Calculated properties

| formula | symmetry | case | functional | remark | result | observed |
|---|---|---|---|---|---|---|
| rhombohedral Mg2GeZnO4 | R3m, #160 | - | DFT-HSE06 | - | computed band gap Eg 2.64 eV | - |
| NiZnTi2O6 | R3 | -1% uniaxial strain along [1-100] | DFT-PBEsol | - | maximum local spin moment 1.492 μB; E_strain 0.772 meV per atom; σ_uniaxial (tensile > 0) -2.288 GPa | - |
| hexagonal CsScBr3 | P6_3/mmc, #194 | - | DFT-PBEsol | - | volume 31.6 Å^3/atom | - |
| orthorhombic Sr3Ca3Au2ZnHg | Amm2, #38 | under biaxial strain of -1.2% in the (001) plane | PET-OMAD-S (machine-learned potential) | - | volume 29.5 Å^3/atom | - |
| rhombohedral AgInGe2O6 | R-3, #148 | - | PW91 | doubtful: it includes the strain energy of another functional's geometry | ΔHf -1.33 eV atom⁻¹ | - |
| tetragonal Cd3SSe2 | I4/mmm, #139 | - | optB88-vdW | - | volume 22.4 Å^3/atom | - |
| hexagonal AlGa3B4N4P4 | P-6m2, #187 | under biaxial strain of +2% in the (0001) plane | PBE+D3(BJ) | - | length of lattice vector a 6.505 Å; c-axis length 6.658 Å; volumetric mass density 3.127 g/cc; nearest-neighbor distance averaged over all atoms 1.871 Å; shortest Ga–X distance (X in the first shell) 1.887 Å; longest Ga bond length in the first coordination shell 1.892 Å | - |
| 21R-carborundum | - | - | DFT-PBEsol | - | ΔHf -0.27 eV atom⁻¹ | SiC (β, cubic, F-43m): formation enthalpy = -65.3 kJ/mol (298 K) |
| orthorhombic CaPb2Zr3O9 | Amm2, #38 | - | PBE0@PBE | - | computed band gap Eg 5.14 eV | - |
| hexagonal ZrSiC2 | P6_3mc, #186 | under biaxial strain of +2% in the (0001) plane | DFT-HSE06 | - | computed band gap Eg 1.63 eV | - |
| monoclinic Co3Ni5Si8 | Pm, #6 | ε_[001] = -1%, uniaxial | LAK | - | near-Fermi-level density of states (DOS, window half-width ≈ 0.4 eV) 0.288 states/eV per atom | - |
| rhombohedral Zn2Cd2SeTe3 | R3m, #160 | - | SCAN | - | volume 29.8 Å^3/atom | - |
| orthorhombic TaRuO4 | Cmmm, #65 | in the unit cell of TaNbO4 | DFT-PBE | - | nearest-neighbor distance averaged over all atoms 2.034 Å; average Ru-site bond length (6 nearest neighbors) 2.088 Å | - |
| cubic Na2YAuCl6 | Fm-3m, #225 | at 2 GPa | optB88-vdW | - | hole eff. mass (directional harmonic avg.) 0.721 m₀ | - |
| Rb2PdTe2 | Immm | +3% biaxial strain in the (001) plane, other dimensions held | PET-OMat-S (machine-learned potential) | without LO-TO splitting | highest Γ-point phonon frequency 175 1/cm | - |
| rhombohedral ScNaF4 | R-3m, #166 | ε_[0001] = +2.4%, uniaxial | HSEsol | - | computed minimum direct band gap 8.520 eV | - |
| trigonal Cr2WHfN4 | P3m1, #156 | - | DFT-PBEsol | doubtful | length of lattice vector a 2.811 Å; c-axis length 21.85 Å; volumetric mass density 11.60 g/cc; nearest-neighbor distance averaged over all atoms 2.082 Å | - |
| orthorhombic SnGeSSe | Pmc2_1, #26 | - | HSE03 | - | computed band gap Eg 0.91 eV | - |
| orthorhombic CsNbWO6 | Imma, #74 | under biaxial strain of +4.5% in the (100) plane | DFT-r2SCAN | - | me* 0.83 m₀ | - |
| rhombohedral Ba2LaRuO6 | R-3, #148 | - | DFT-PBEsol | not the ground state | elastic constant C11 171.4 GPa; elastic constant C12 136.1 GPa; elastic constant C13 103.1 GPa; elastic constant C33 172.8 GPa; elastic constant C44 32.75 GPa; maximum local spin moment 1.490 μB | Ba2LaRuO6 (P-1): ordered moment = 1.96 μB (powder, for Ru, neutron diffraction) |
| rhombohedral LaScAl2O6 | R32, #155 | - | DFT (LDA) | doubtful: it includes the strain energy of another functional's geometry | ΔHf -3.54 eV atom⁻¹ | - |
| GeSi2O6 | C2 | +2.4% uniaxial strain along [001] | GW (G₀W₀@PBE) | - | computed band gap Eg 7.81 eV | - |
| Ga2Al2N3As | P3m1 | on the lattice of Ga2Al2N3P | DFT-PBE | - | near-Fermi-level density of states (DOS, window half-width ≈ 0.2 eV) 0.133 states/eV per atom | - |
| rhombohedral FeAlO3 | R32, #155 | at 4 GPa | DFT (LDA) | - | maximum local spin moment 3.804 μB | - |